Computed values

DFT-LDA run on α-copper gallium oxide finished: volume per atom = 10.8 A^3/atom; vs measured: volume = 11.32 Å³/atom (diffraction)
r2SCAN meta-GGA run on hexagonal Nb2MoCN2 [P-6m2, no. 187] finished: volume per atom = 10.8 A^3/atom